First-principles data

optB88-vdW run on intermetallic Ni2AuAg3 [#123] finished: mean atomic volume = 15 Å3/atom
hybrid DFT (HSE06) run on titanium vanadium nitride (TiVN2) [#12] finished: mean atomic volume = 9 Å3/atom
BEEF-vdW run on HfSeTe [#164] finished: mean atomic volume = 30 Å3/atom
DFT (r2SCAN) run on Au6Sb3Te2Se [#8] finished: mean atomic volume = 23 Å3/atom
DFT-LDA run on Sr2Ge4Te5S [C2/m] finished: mean atomic volume = 27 Å3/atom
optPBE-vdW run on intermetallic Ba6PtAg [#38] finished: mean atomic volume = 46 Å3/atom
DFT (PBEsol) run on intermetallic CuAl7 [#65] finished: mean atomic volume = 15 Å3/atom
DFT-LDA run on calcium magnesium telluride (Ca4MgTe5) [#71], -1% isotropic strain within the (001) plane finished: mean atomic volume = 29 Å3/atom
PET-OMat-S (machine-learned potential) run on Hg3Zn4Se7 [R3] finished: mean atomic volume = 26 Å3/atom
PET-MAD-S 1.6 (machine-learned potential) run on magnesium indium oxide (Mg3In2O6) [#160] finished: mean atomic volume = 13 Å3/atom
GFN1-xTB (tight binding) run on tungstenite (tungsten disulphide) [#194] (remark: doubtful: it relaxed to a cell whose proportions differ from the given one's by over 8%) finished: mean atomic volume = 17 Å3/atom; vs experiment: volume 17.68 Å³/atom (diffraction)
PET-MAD-S 1.6+D3(BJ) (machine-learned potential) run on Ga5InP3Sb3 [#156], under 1 GPa pressure finished: mean atomic volume = 24 Å3/atom